Formula	Space group	Case	experiment	Theory	Remark	Result
LuCo3B2	P6/mmm	-	-	LAK	-	spin contribution to the Co magnetic moment 0.93 Bohr magnetons
B1 sodium iodide	-	-	formation enthalpy -69.28 kcal/mol (291 K)	r2SCAN0	-	enthalpy of formation -1.6 eV per atom
cubic ruthenium diselenide	-	-	formation enthalpy -175.3 kJ/mol (298 K)	BEEF-vdW	-	enthalpy of formation -0.4 eV per atom
zinc-blende ZnSe	-	-	shear modulus 28.5 GPa (polycrystal), Young's modulus 75.4 GPa (polycrystal, ultrasonic pulse-echo overlap), Poisson's ratio 0.29, C11 80.7 GPa (zincblende, 298 K), C12 49.8 GPa (298 K)	optB86b-vdW	-	polycrystalline shear modulus G 27.1 GPa; polycrystalline Young's modulus E 70.7 GPa; aggregate Poisson's ratio 0.306; second-order elastic constant C11 82.8 GPa; second-order elastic constant C12 49.6 GPa; second-order elastic constant C13 49.6 GPa
orthorhombic lanthanum scandate	Pnma	-	a = 5.791, b = 8.095, c = 5.68 Å (diffraction, on the paper's own axes)	SCAN	-	a 5.778 Å; lattice parameter b 8.088 Å; lattice parameter c 5.665 Å
ZnWO4	P2/c	-	highest zone-centre phonon 908 cm⁻¹ (wolframite, monoclinic, powder, 300 K, Raman scattering)	PBE	without LO-TO splitting	highest Γ-point phonon frequency 861 cm⁻¹
Nd3Ni13B2	P6/mmm	-	volume 13.14 Å³/atom (diffraction)	r2SCAN+D3	-	mean atomic volume 13 Å³ per atom
Rh2VSn	I4/mmm	-	volume 15.04 Å³/atom (diffraction)	MACE-MPA-0 (a learned potential that was trained on PBE), at its own relaxed structure and not DFT's	-	mean atomic volume 15 Å³ per atom
ureyite (CrNaO6Si2)	-	-	-	HSE06+D3	-	polycrystalline shear modulus G 82.5 GPa; polycrystalline Young's modulus E 206 GPa; aggregate Poisson's ratio 0.249; second-order elastic constant C11 241 GPa; second-order elastic constant C12 95.7 GPa; second-order elastic constant C13 62.9 GPa
Na (sodium)	Im-3m	-	shear modulus 2.53 GPa (bcc, 298 K), Young's modulus 6.8 GPa (bcc, 298 K), Poisson's ratio 0.34, C11 7.3 GPa (cubic, single crystal, 298 K, adiabatic), C12 6.2 GPa (300 K)	PBE	-	polycrystalline shear modulus G 2.77 GPa; polycrystalline Young's modulus E 7.44 GPa; aggregate Poisson's ratio 0.342; second-order elastic constant C11 8.8 GPa; second-order elastic constant C12 7.3 GPa; second-order elastic constant C13 7.3 GPa
sphalerite (zinc sulphide)	-	-	a = 5.41 Å (quoted from Landolt-Börnstein)	RPBE	-	a 5.511 Å
rutile CrO2	P42/mnm	-	formation enthalpy -598 kJ/mol (298 K)	vdW-DF-cx	-	enthalpy of formation -2.0 eV per atom
SrGa2S4	Fddd	-	static permittivity 14 (orthorhombic)	revPBE	-	static εr 10
A15 Cr3Ir	-	-	a = 4.685 Å (experimental value quoted from ICSD 102780)	rVV10	-	a 4.695 Å
spinel tin nitride	-	at the r2SCAN geometry	band gap 1.55 eV (γ, spinel)	HISS	-	calculated energy band gap 2.4 eV
half-Heusler DyNiSb	-	-	volume 20.92 Å³/atom (diffraction)	PBEsol	-	mean atomic volume 20 Å³ per atom